ordered HfSn0.5Ge0.5O4 [Immm], V_O[0] (next to 1 Ge, 1 Hf and 1 Sn), 36 atoms per supercell by HSE03 → theoretical widest gap near the Fermi level 2.108 eV, theoretical gap between filled and empty levels 2.108 eV
CaCuF4 (calcium copper fluoride) [I4/mcm], V_F[0], 24 atoms per supercell by revPBE+D3 → theoretical widest gap near the Fermi level 2.761 eV, theoretical gap between filled and empty levels 0.000 eV
Al2O3 (aluminum oxide) [Pnnm], P_O (2-fold site), x_P = 8.33% by HSE06@PBE (remark: doubtful) → theoretical widest gap near the Fermi level 1.926 eV [experiment: undoped Al2O3 (phase not stated): band gap 8.8 eV (direct)]
orthorhombic MgSiN2 [Pna21], neutral Mg vacancy, 32-atom cell by r2SCAN → theoretical widest gap near the Fermi level 3.856 eV, theoretical gap between filled and empty levels 0.151 eV [experiment: undoped MgSiN2 (Pna21): band gap 5.6 eV (X-ray emission and absorption)]
cubic BAs, V_As[0], 32 atoms per supercell by r2SCAN → theoretical widest gap near the Fermi level 0.505 eV, theoretical gap between filled and empty levels 0.000 eV [experiment: undoped BAs (zincblende, F-43m): band gap 1.83 eV (single crystal, UV-Vis transmission)]
HfGeO4 [Cmmm], H_i[0], 24 atoms per supercell by LDA → theoretical widest gap near the Fermi level 1.952 eV, theoretical gap between filled and empty levels 0.000 eV
ordered Mg0.5Cd0.5S0.5Se0.5 [Pmm2], V_Cd[0], 32 atoms per supercell by PBE → theoretical widest gap near the Fermi level 1.309 eV, theoretical gap between filled and empty levels 1.309 eV
Ba2H3NO6 [P-62m] by mBJ → theoretical widest gap near the Fermi level 4.040 eV, theoretical gap between filled and empty levels 4.040 eV
cubic BiLi3 [Fm-3m], Ca_Li (next to 4 Bi and 4 Li), sublattice concentration 1/24 by r2SCAN (remark: doubtful: the moment doesn't fit the electron count, so bands are partly filled on this k-mesh) → theoretical widest gap near the Fermi level 0.652 eV, theoretical gap between filled and empty levels 0.000 eV [experiment: undoped BiLi3 (Fm-3m): band gap 0.7 eV (thermal gap)]
ordered Mg0.5Zn0.5Se [R3m], Bi_Se (next to 3 Mg and 1 Zn), sublattice concentration 1/14 by LDA → theoretical widest gap near the Fermi level 0.621 eV, theoretical gap between filled and empty levels 0.000 eV
ordered W0.75Mo0.25S1.5Se0.5 [Cm], S_Se[0] (next to 3 W), 36 atoms per supercell by r²SCAN+rVV10 → theoretical widest gap near the Fermi level 0.907 eV, theoretical gap between filled and empty levels 0.907 eV
ordered AlP0.6As0.4 [Cm], V_P[0] (site 3 of 3), 30 atoms per supercell by r2SCAN → theoretical widest gap near the Fermi level 0.736 eV, theoretical gap between filled and empty levels 0.000 eV
GeSi5 [C2/m], Li_i[0], 36 atoms per supercell by PBEsol → theoretical widest gap near the Fermi level 0.205 eV, theoretical gap between filled and empty levels 0.000 eV
Ga4ScAlN6 (gallium scandium aluminum nitride) [Cm], P_N (site 2 of 6), sublattice concentration 1/18 by r2SCAN → theoretical widest gap near the Fermi level 2.240 eV, theoretical gap between filled and empty levels 2.240 eV
ordered Cd0.5Zn0.5In2O4 [F-43m], V_In[0], 28 atoms per supercell by PBE+D3 → theoretical widest gap near the Fermi level 0.994 eV, theoretical gap between filled and empty levels 0.000 eV
ordered Ga0.5Al0.5Sb [R3m], Zn_Al, sublattice concentration 1/7 by PBEsol → theoretical widest gap near the Fermi level 0.255 eV, theoretical gap between filled and empty levels 0.000 eV
ordered Hf0.25Zr0.5Ti0.25O2 [Pm] by r2SCAN → theoretical widest gap near the Fermi level 3.457 eV, theoretical gap between filled and empty levels 3.457 eV
ordered PbS0.5Se0.5 [R-3m], S_Pb[0], 28 atoms per supercell by PBE → theoretical widest gap near the Fermi level 0.296 eV, theoretical gap between filled and empty levels 0.296 eV [experiment: undoped PbS0.5Se0.5 (alloy, Fm-3m): band gap 0.33 eV (300 K)]
SnS2, neutral S-on-Sn antisite in a sheet, 36-atom cell by HSE06 → theoretical widest gap near the Fermi level 2.120 eV, theoretical gap between filled and empty levels 2.120 eV
beta-Si3N4 by HSE03 → theoretical widest gap near the Fermi level 5.443 eV, theoretical gap between filled and empty levels 5.443 eV [experiment: Si3N4 (amorphous): band gap 5.0 eV (approximate value)]
calcite CaCO3, Cl_O, sublattice concentration 1/24 by HSE06@PBE (remark: doubtful) → theoretical widest gap near the Fermi level 2.998 eV
ordered AlP0.5As0.5 [R3m] by HSE06 → theoretical widest gap near the Fermi level 2.043 eV, theoretical gap between filled and empty levels 2.043 eV
ordered W0.75Mo0.25S1.75Se0.25 [P3m1] by PBE → theoretical widest gap near the Fermi level 0.816 eV, theoretical gap between filled and empty levels 0.816 eV
rutile SnO2, Si_Sn, sublattice concentration 1/8 by LDA → theoretical widest gap near the Fermi level 0.995 eV, theoretical gap between filled and empty levels 0.995 eV [experiment: SnO2 (P42/mnm): band gap 3.5 eV (n-type electrode)]